Calculated properties

Within DFT-PBE, rock salt ZrC (space group Fm-3m) is found to have a lattice parameter along the a axis of 4.701 Å. Experiment gives it a = 4.7 Å.

Within DFT-PBE, Pb(Hf) in HfZrTi2N4 (space group Cmmm) (1/4 substitution) is found to have a lattice parameter along the a axis of 6.357 Å, a length of lattice vector b of 8.916 Å, a length of lattice vector c of 3.169 Å, a doped-site bond distance d_avg, averaged over the 6 nearest neighbours of 2.349 Å and an atomic volume change ΔΩ/Ω_0 of 3.073 %.

Within DFT-r2SCAN, Al(Si) in NiSi (space group Pmmn) (1/16 substitution) is found to have a lattice parameter along the a axis of 2.925 Å, a length of lattice vector b of 3.307 Å, a length of lattice vector c of 4.693 Å, a doped-site bond distance d_avg, averaged over the 6 nearest neighbours of 2.416 Å and an atomic volume change ΔΩ/Ω_0 of 0.276 %.

Within DFT-PBE, PtAu (space group P4/mmm) is found to have a lattice parameter along the a axis of 2.847 Å, a length of lattice vector c of 4.157 Å, a calculated density of 19.32 g cm⁻³, a mean distance to the closest neighbouring atom of 2.847 Å and a shortest nearest-neighbor distance of 2.847 Å.

Cd(Ga) (site 2 of 2) in Lu3GaO6 (space group R-3) (1/4 substitution) was studied in DFT-r2SCAN, where its lattice parameter along the a axis equals 9.185 Å, its length of lattice vector c equals 10.73 Å, its doped-site bond distance d_avg, averaged over the 6 nearest neighbours equals 2.198 Å and its atomic volume change ΔΩ/Ω_0 equals 2.401 %.

LiFeAs (space group P4/nmm) was studied in DFT-PBE, where its lattice parameter along the a axis equals 3.781 Å and its length of lattice vector c equals 6.121 Å. In the lab, LiFeAs (P4/nmm) shows a = 3.77, c = 6.319 Å (single crystal, 90 K, single-crystal X-ray diffraction).

Within PBE+D3(BJ), InGa3SeS3 (space group P3m1) is found to have a lattice parameter along the a axis of 3.704 Å and a length of lattice vector c of 15.87 Å.

Sb(Si) in CoNi3Si8 (space group Pm-3m) (1/16 substitution) was studied in DFT-PBE, where its lattice parameter along the a axis equals 5.484 Å, its doped-site bond distance d_avg, averaged over the 4 nearest neighbours equals 2.465 Å and its atomic volume change ΔΩ/Ω_0 equals 4.487 %.

HgZn3S2Se2 (space group P1) was studied in DFT-PBE, where its lattice parameter along the a axis equals 4.041 Å, its length of lattice vector b equals 6.984 Å, its length of lattice vector c equals 7.034 Å, its calculated density equals 5.485 g cm⁻³, its mean distance to the closest neighbouring atom equals 2.417 Å and its mean bond length at the Zn site for 4-fold coordination equals 2.436 Å.

Ge(Si) (site 1 of 4) in NbZrTi2Si4 (space group Pm) (25% Ge substitution) was studied in DFT-PBEsol, where its lattice parameter along the a axis equals 5.099 Å, its length of lattice vector b equals 3.689 Å, its length of lattice vector c equals 6.653 Å, its doped-site bond distance d_avg, averaged over the 9 nearest neighbours equals 2.642 Å and its atomic volume change ΔΩ/Ω_0 equals 1.825 %.

SrHfCu10 (space group P6/mmm) was studied in DFT-r2SCAN, where its lattice parameter along the a axis equals 4.963 Å and its length of lattice vector c equals 8.136 Å.

Within r2SCAN+D3(BJ), HfZrS3Te (space group P3m1) is found to have a lattice parameter along the a axis of 3.712 Å and a length of lattice vector c of 12.28 Å.

Within DFT-PBEsol, CeAlSi (space group I4_1md) is found to have a lattice parameter along the a axis of 4.147 Å, a length of lattice vector c of 14.53 Å, a calculated density of 5.188 g cm⁻³, a mean distance to the closest neighbouring atom of 2.661 Å and a shortest nearest-neighbor distance of 2.407 Å. In experiments on it, a = 4.251, c = 14.571 Å (powder X-ray diffraction).

GaAl5P3As3 (space group P1) was studied in DFT-PBE, where its lattice parameter along the a axis equals 3.972 Å, its length of lattice vector b equals 6.885 Å and its length of lattice vector c equals 10.51 Å.

SnSi3 (space group P3m1) was studied in DFT-PBEsol, where its lattice parameter along the a axis equals 4.015 Å, its length of lattice vector c equals 6.672 Å, its calculated density equals 3.619 g cm⁻³, its mean distance to the closest neighbouring atom equals 2.418 Å and its mean bond length at the Si site for 4-fold coordination equals 2.454 Å.

Hg substituting for Ga (site 3 of 4) in Ga4Al3As7 (space group Cm) (1 in 12) was studied in DFT-PBEsol, where its lattice parameter along the a axis equals 6.985 Å, its length of lattice vector b equals 4.032 Å, its length of lattice vector c equals 23.17 Å, its doped-site bond distance d_avg, averaged over the 4 nearest neighbours equals 2.586 Å and its atomic volume change ΔΩ/Ω_0 equals 0.838 %.

SnGe3 (space group P3m1) was studied in DFT-PBEsol, where its lattice parameter along the a axis equals 4.168 Å and its length of lattice vector c equals 13.67 Å.

Ga substituting for Sn (site 3 of 6) in Sn6C5Ge (space group P3m1) (16.7% Ga) was studied in r2SCAN+rVV10, where its lattice parameter along the a axis equals 3.553 Å, its length of lattice vector c equals 18.64 Å, its doped-site bond distance d_avg, averaged over the 3 nearest neighbours equals 2.077 Å and its atomic volume change ΔΩ/Ω_0 equals -3.780 %.

WVO4 (space group Cmmm) was studied in DFT-PBE, where its lattice parameter along the a axis equals 6.641 Å, its length of lattice vector b equals 6.849 Å, its length of lattice vector c equals 2.856 Å, its calculated density equals 7.638 g cm⁻³, its mean distance to the closest neighbouring atom equals 1.965 Å and its shortest nearest-neighbor distance equals 1.943 Å.

Within DFT-r2SCAN, Ag(Ni) (next to 4 Fe, 4 Mn and 4 Ni) in Mn2Fe3Ni7 (space group Fmmm) (14.3% Ag substitution) is found to have a lattice parameter along the a axis of 5.253 Å, a length of lattice vector b of 6.953 Å, a length of lattice vector c of 15.93 Å, a doped-site bond distance d_avg, averaged over the 12 nearest neighbours of 2.645 Å and an atomic volume change ΔΩ/Ω_0 of 5.429 %.

Within DFT-r2SCAN, chalcopyrite CuGaS2 is found to have a lattice parameter along the a axis of 5.320 Å, a length of lattice vector c of 10.51 Å, a calculated density of 4.408 g cm⁻³, a mean distance to the closest neighbouring atom of 2.294 Å and a shortest nearest-neighbor distance of 2.294 Å. As measured, it has a = 5.35, c = 10.46 Å (chalcopyrite, 298 K) and a density of 4.35 g/cm³ (gallite, calculated from X-ray cell).

Within DFT-PBEsol, Cu(Zn) in MgCdZnO3 (space group P3m1) (1/4 substitution) is found to have a lattice parameter along the a axis of 3.121 Å, a length of lattice vector c of 7.699 Å, a doped-site bond distance d_avg, averaged over the 6 nearest neighbours of 2.159 Å and an atomic volume change ΔΩ/Ω_0 of 0.001 %.

CaCd3 (space group Pm-3m) was studied in DFT-PBEsol, where its lattice parameter along the a axis equals 4.556 Å, its calculated density equals 6.623 g cm⁻³, its mean distance to the closest neighbouring atom equals 3.222 Å and its shortest nearest-neighbor distance equals 3.222 Å.

Within DFT-PBE, Li(Au) (7-fold site) in KEuAu2Al2 (space group Cm) (25% Li substitution) is found to have a lattice parameter along the a axis of 11.30 Å, a length of lattice vector b of 4.774 Å, a length of lattice vector c of 7.725 Å, a doped-site bond distance d_avg, averaged over the 2 nearest neighbours of 2.740 Å and an atomic volume change ΔΩ/Ω_0 of 2.231 %.

Within DFT (LDA), Si2N2O (space group Cmc2_1) is found to have a lattice parameter along the a axis of 8.859 Å, a length of lattice vector b of 5.482 Å, a length of lattice vector c of 4.833 Å, a calculated density of 2.835 g cm⁻³, a mean distance to the closest neighbouring atom of 1.657 Å and a mean bond length at the Si site for 4-fold coordination of 1.693 Å. In the lab, it shows a = 8.872, b = 5.492, c = 4.849 Å (diffraction, on the paper's own axes) and a density of 2.81 g/cm³ (orthorhombic, theoretical density).

Within DFT-PBE, Ga substituting for Co in CsCoCl3 (space group P63/mmc) (1 in 6) is found to have a lattice parameter along the a axis of 7.417 Å, a length of lattice vector c of 5.963 Å, a doped-site bond distance d_avg, averaged over the 6 nearest neighbours of 2.394 Å and an atomic volume change ΔΩ/Ω_0 of 1.037 %.

Within DFT-r2SCAN, Ge substituting for Ga (site 7 of 7) in Ga7As3Sb4 (space group Cm) (3.57% Ge) is found to have a lattice parameter along the a axis of 18.26 Å, a length of lattice vector b of 4.219 Å, a length of lattice vector c of 10.29 Å, a doped-site bond distance d_avg, averaged over the 4 nearest neighbours of 2.582 Å and an atomic volume change ΔΩ/Ω_0 of 0.622 %.

Within r2SCAN+D3(BJ), Mo2SSe2Te (space group P3m1) is found to have a lattice parameter along the a axis of 3.323 Å and a length of lattice vector c of 26.23 Å.

Within DFT-PBEsol, CaSO4 (space group Pmn2_1) is found to have a lattice parameter along the a axis of 6.867 Å, a length of lattice vector b of 4.741 Å and a length of lattice vector c of 4.704 Å.

S(N) (next to 5 Nb and 1 Ta) in TaNb2N3 (space group Pmn2_1) (8.33% S substitution) was studied in DFT-r2SCAN, where its lattice parameter along the a axis equals 2.983 Å, its length of lattice vector b equals 8.744 Å, its length of lattice vector c equals 5.168 Å, its doped-site bond distance d_avg, averaged over the 6 nearest neighbours equals 2.343 Å and its atomic volume change ΔΩ/Ω_0 equals 3.564 %.

As substituting for Bi (site 1 of 2) in Au2InSnBi2 (space group R3m) (12.5% As) was studied in DFT-PBEsol, where its lattice parameter along the a axis equals 4.689 Å, its length of lattice vector c equals 24.29 Å, its doped-site bond distance d_avg, averaged over the 4 nearest neighbours equals 2.777 Å and its atomic volume change ΔΩ/Ω_0 equals -1.878 %.

Mo(Ta) in Li2TaSbO6 (space group R3) (1/4 substitution) was studied in DFT-r2SCAN, where its lattice parameter along the a axis equals 5.121 Å, its length of lattice vector c equals 13.67 Å, its doped-site bond distance d_avg, averaged over the 6 nearest neighbours equals 1.969 Å and its atomic volume change ΔΩ/Ω_0 equals -0.344 %.